| formula | symmetry | system | theory | volume [Å³ per atom] | measured |
|---|---|---|---|---|---|
| GeSi2N4 | Pm, monoclinic | +1% (001) biaxial strain | PET-MAD-S 1.6 (machine-learned potential) | 11.1 | - |
| Ba4InNbO8 | C2/m, monoclinic | +1% (100) biaxial strain | MACE-MPA-0 (machine-learned potential) | 17.5 | - |
| BaNi2Cr2O8 | P1, triclinic | - | PBE+U | 13.0 | - |
| zinc blende copper(I) chloride | F-43m, cubic | - | DFT (PBE) | 20.1 | volume 19.90 Å³/atom (diffraction) |